DFT results

Within PET-OMat-S+D3(BJ) (machine-learned potential), magnesium antimonate (space group P4_2/mnm) is found to have a V/N of 11.4 Å^3/atom. Experiment gives it a volume of 10.97 Å³/atom (diffraction).